DFT results

| compound | space group | system | functional | remark | result | observed |
|---|---|---|---|---|---|---|
| Fe2GaSb | P21 | - | DFT-PBEsol | - | mean density of states in a window of roughly ±0.2 eV centred on EF 0.949 states/eV per atom; spin polarization near the Fermi level -55.12 %; maximum local spin moment 1.731 μB | - |
| tetragonal W₇Ru | P4̄m2, #115 | - | DFT-PBE | doubtful | mean density of states in a window of roughly ±0.2 eV centred on EF 0.704 states/eV per atom | - |
| hexagonal MoReS₄ | P6̄m2, #187 | - | r²SCAN+rVV10 | - | mean density of states in a window of roughly ±0.2 eV centred on EF 0.557 states/eV per atom | - |
| beta-iron monoboride | Pnma, #62 | in the ferromagnetic phase | DFT-PBE | - | mean density of states in a window of roughly ±0.2 eV centred on EF 0.783 states/eV per atom; spin polarization near the Fermi level -74.18 %; maximum local spin moment 1.204 μB | FeB (Pnma): ordered moment 1.1 μB (for Fe, 4 K, magnetisation) |
| trigonal Au₂Cu₂In | P3m1, #156 | - | WC | - | mean density of states in a window of roughly ±0.2 eV centred on EF 0.292 states/eV per atom | - |
| Ga4Sb3P | P-43m | +0.5% biaxial strain in the (001) plane | DFT-PBEsol | - | mean density of states in a window of roughly ±0.2 eV centred on EF 0.020 states/eV per atom; E(ε) − E(0) 0.254 meV atom⁻¹; ⟨σ∥⟩ (tension positive) 0.448 GPa | - |
| tetragonal PbTi₂HfS₆ | P4/mmm, #123 | - | DFT-PBEsol | doubtful | mean density of states in a window of roughly ±0.2 eV centred on EF 0.625 states/eV per atom | - |
| Sr2TiRuO6 | P4/mmm | +1.5% biaxial strain in the (001) plane | DFT (LDA) | - | mean density of states in a window of roughly ±0.2 eV centred on EF 0.356 states/eV per atom | - |
| cubic Cr₃InN | Pm3̄m, #221 | - | DFT-PBEsol | - | mean density of states in a window of roughly ±0.2 eV centred on EF 1.121 states/eV per atom; Voigt–Reuss–Hill shear modulus 125.2 GPa; Young's modulus (Voigt–Reuss–Hill average) 320.7 GPa; C11 454.5 GPa; C12 137.8 GPa; C44 107.0 GPa | - |
| hexagonal Ti₆GaPb | P6̄m2, #187 | at 2 GPa | DFT-PBE | doubtful | mean density of states in a window of roughly ±0.2 eV centred on EF 0.850 states/eV per atom | - |
| TaN | P-6m2 | on the lattice of VN | DFT-PBE | - | mean density of states in a window of roughly ±0.2 eV centred on EF 0.080 states/eV per atom | - |
| hexagonal AgMgN | P6₃/mmc, #194 | - | DFT-PBEsol | doubtful | mean density of states in a window of roughly ±0.2 eV centred on EF 0.157 states/eV per atom | - |
| trigonal Ti₄Fe₂CN | P3̄m1, #164 | - | DFT-PBEsol | - | mean density of states in a window of roughly ±0.2 eV centred on EF 0.632 states/eV per atom; spin polarization near the Fermi level -8.06 %; maximum local spin moment 0.928 μB | - |
| orthorhombic Pd₂AuAg | Pmm2, #25 | - | DFT-PBEsol | - | mean density of states in a window of roughly ±0.2 eV centred on EF 0.546 states/eV per atom; mean Fermi speed 5.186 10⁵ m/s | - |
| NiAs-type titanium monosulphide | - | - | DFT-PBEsol | - | mean density of states in a window of roughly ±0.2 eV centred on EF 0.605 states/eV per atom; mean Fermi speed 2.704 10⁵ m/s | - |
| hexagonal Co₂RuNi | P6̄m2, #187 | - | LAK | not the ground state | mean density of states in a window of roughly ±0.2 eV centred on EF 1.002 states/eV per atom; mean Fermi speed 2.983 10⁵ m/s; spin polarization near the Fermi level -45.40 %; maximum local spin moment 2.054 μB | - |
| tetragonal ordered Ta₀.₅Nb₀.₅Al₃ | P4/mmm, #123 | ε_biax = +1% in the (001) plane, all other strains zero | TPSS | - | mean density of states in a window of roughly ±0.2 eV centred on EF 0.134 states/eV per atom | - |
| trigonal TaVS₂Se₂ | P3m1, #156 | - | PBE+D3(BJ) | - | mean density of states in a window of roughly ±0.2 eV centred on EF 0.600 states/eV per atom; spin polarization near the Fermi level -19.21 %; maximum local spin moment 0.806 μB | - |
| tetragonal BaFe₂PAs | I4mm, #107 | +3.6% strain applied along the [110] axis | DFT-PBEsol | - | mean density of states in a window of roughly ±0.2 eV centred on EF 0.536 states/eV per atom; E(ε) − E(0) 11.24 meV atom⁻¹; uniaxial normal stress (compression negative) 5.601 GPa | - |
| hexagonal Mg₂Zn | P6̄m2, #187 | - | PW91 | - | mean density of states in a window of roughly ±0.2 eV centred on EF 0.371 states/eV per atom | - |
| monoclinic NbW₂TaSi₅ | Cm, #8 | - | DFT-PBE | - | mean density of states in a window of roughly ±0.2 eV centred on EF 0.389 states/eV per atom | - |
| hexagonal WPF | P6̄m2, #187 | - | DFT (LDA) | - | mean density of states in a window of roughly ±0.2 eV centred on EF 0.886 states/eV per atom | - |
| TiHf2NbSi4 | Pmmm | +1.2% shear strain between [010] and [001] | DFT-PBEsol | - | mean density of states in a window of roughly ±0.2 eV centred on EF 0.522 states/eV per atom; E(ε) − E(0) 0.038 meV atom⁻¹; τ_shear 0.097 GPa | - |
| Ir2CoNiSi4 | Pm | - | DFT-PBE | doubtful | mean density of states in a window of roughly ±0.2 eV centred on EF 0.251 states/eV per atom | - |